EAM (force field) run on Al1 Co2 Fe1 in No. 225, -2% biaxial strain in the (001) plane finished: V/N = 12.0 A^3/atom
Stillinger-Weber (force field) run on Hg1 Te6 Zn5 in No. 21 finished: G_Hill = 19.72 GPa, aggregate Young's modulus Y (VRH) = 52.53 GPa, VRH Poisson's ratio = 0.332, longitudinal sound velocity vl (polycrystalline) = 3.576 km/s, transverse acoustic velocity vT in polycrystalline form = 1.794 km/s, Debye temperature from elastic constants = 194.5 K
MS-B86bl run on In1 S1 in No. 166 finished: computed smallest valence-to-conduction band gap at the same k-point = 1.135 eV; vs measured: In1 S1 (orthorhombic, Pnnm): smallest direct gap 2.58 eV (single crystal, 10 K, optical absorption)
DFT-HSE06 run on Br3 Mg3 P1 in No. 6 finished: computed smallest valence-to-conduction band gap at the same k-point = 2.878 eV